Computed values

- AuAg₂Sn (No. 156): SevenNet-0 (machine-learned potential) elastic tensor component C44 8.22 GPa, ν (Hill average) 0.455, longitudinal sound speed in the polycrystalline material 2.643 km s⁻¹, vt (polycrystal) 0.757 km s⁻¹, Debye temperature (elastic) 94.28 K
- B₃N₂P (No. 119): GGA-PBEsol static dielectric constant κ 9.7
- Ir (iridium): GGA-PBE elastic tensor component C44 254.1 GPa, ν (Hill average) 0.240, longitudinal sound speed in the polycrystalline material 5.406 km s⁻¹, vt (polycrystal) 3.160 km s⁻¹, Debye temperature (elastic) 427.6 K; vs experimental value: C44 256 GPa (single crystal, 300 K), Poisson's ratio 0.26, longitudinal speed of sound 5.38 km/s (298 K), transverse speed of sound 3.14 km/s (cubic, 0 K), Debye temperature 420 K (calorimetric, limit T to 0 K)
- TlGaSe₂ (thallium gallium selenide) (No. 140): GGA-PBEsol GH 16.35 GPa, isotropic Young's modulus in the Voigt–Reuss–Hill (VRH) scheme 42.10 GPa, elastic tensor component C11 49.59 GPa, elastic tensor component C12 20.83 GPa, elastic tensor component C13 18.23 GPa, elastic tensor component C33 91.97 GPa
- CuNiAl₃ (No. 156), with the lattice vectors of PtNiAl₃: GGA-PBEsol room-temperature resistivity 5.7 μΩ cm
- galena (lead monosulfide), at 4.5 GPa: LAK calculated Eg^dir 1.027 eV; vs experimental value: PbS (rocksalt, Fm-3m) at ambient pressure: smallest direct gap 0.41 eV (300 K, direct)
- WSiC₂ (No. 186): revPBE calculated energy gap 0.00 eV
- NaCl-type lanthanum monoselenide: LDA elastic tensor component C44 13.01 GPa, ν (Hill average) 0.328, longitudinal sound speed in the polycrystalline material 4.348 km s⁻¹, vt (polycrystal) 2.201 km s⁻¹, Debye temperature (elastic) 245.1 K; vs experimental value: Debye temperature 231 K (NaCl type, calorimetric, from specific heat at helium temperatures)
- LaRuSi (No. 129): GGA-PBEsol (ρλ)_c 11.96 10⁻¹⁶ Ω m²
- A15 Nb₃Sb, at 3 GPa: GGA-PBEsol (remark: doubtful) room-temperature resistivity 57.9 μΩ cm; vs experimental value: Nb3Sb (Pm-3n) at ambient pressure: resistivity 72 μΩ cm (single crystal, 300 K, four-probe ac)
- white tin (elemental tin), (001)-plane biaxial strain: +4.5%, cell clamped out of plane: r²SCAN lowest zone-center optical phonon frequency (negative if imaginary) 40.04 cm⁻¹
- CaCdC2O6 (R-3): HSE06@PBE calculated energy gap 5.51 eV
- 2H-stannic sulfide (No. 164), under biaxial strain of +0.5% in the (0001) plane: PBE0@PBE calculated Eg^dir 3.112 eV; vs experimental value: unstrained SnS2 (CdI2 type, P-3m1): smallest direct gap 2.88 eV (single crystal, forbidden direct transitions, optical absorption)
- SiSe₂ (silicon(IV) selenide) (No. 154): GGA-PBEsol Debye temperature (elastic) 188.4 K
- ordered Sr₀.₅Ca₀.₅ (No. 123): GGA-PBEsol ρ 2.303 g/cm3, average nearest-neighbor distance ⟨dNN⟩ 4.015 Å, avg. distance from Ca to its 12 NNs 4.023 Å, avg. distance from Sr to its 12 NNs 4.023 Å
- anatase titanium(IV) oxide, at 1.5 GPa: Buckingham (force field) lowest zone-center optical phonon frequency (negative if imaginary) 226.4 cm⁻¹
- Pd (palladium), at 6 GPa: PET-OMAD-S (machine-learned potential) bulk elastic modulus 223 GPa; vs experimental value: Pd (fcc, Fm-3m) at ambient pressure: bulk modulus 195 GPa (0 K)
- marcasite-type ruthenium diarsenide: GGA-PBEsol bulk elastic modulus 170 GPa
- ordered In₀.₅Al₀.₅As₀.₅Sb₀.₅ (No. 156): GGA-PBEsol elastic tensor component C44 20.99 GPa, ν (Hill average) 0.291, empirically estimated Vickers hardness 3.979 GPa, longitudinal sound speed in the polycrystalline material 4.273 km s⁻¹, vt (polycrystal) 2.319 km s⁻¹, Debye temperature (elastic) 251.7 K
- CaAl2C2 (P-3m1): LDA reciprocal of the direction-averaged inverse hole effective mass 0.486 m_e
- zinc-blende GaAs (F-43m), at 6 GPa: PET-OMAD-S (machine-learned potential) bulk elastic modulus 92 GPa; vs experimental value: GaAs (zincblende, F-43m) at ambient pressure: bulk modulus 74.8 GPa
- LaRu₂Si₂ (No. 139): GGA-PBEsol density of states within about 0.2 eV of the Fermi energy 0.436 states/eV per atom, Drude ħω_p (rms average over x, y and z) 4.310 eV, basal-plane Drude plasma energy ħω_p 3.422 eV, intraband plasma frequency ωp (E ∥ c) 5.683 eV, orientation-averaged ρλ product 15.40 10⁻¹⁶ Ω m², basal-plane resistivity scaling figure of merit (ρ0λ) 23.72 10⁻¹⁶ Ω m²
- Ni₃CdP (No. 221): GGA-PBEsol ρ 7.532 g/cm3, average nearest-neighbor distance ⟨dNN⟩ 2.236 Å, unit cell dimension a 4.130 Å, mean distance d_avg of the 6 nearest atoms from the P site 2.065 Å
- CaRu₂Ge₂ (No. 139): GGA-PBEsol ρ 7.253 g/cm3, average nearest-neighbor distance ⟨dNN⟩ 2.587 Å, unit cell dimension a 4.225 Å, unit-cell edge length c 9.939 Å, mean distance d_avg of the 5 nearest atoms from the Ge site 2.458 Å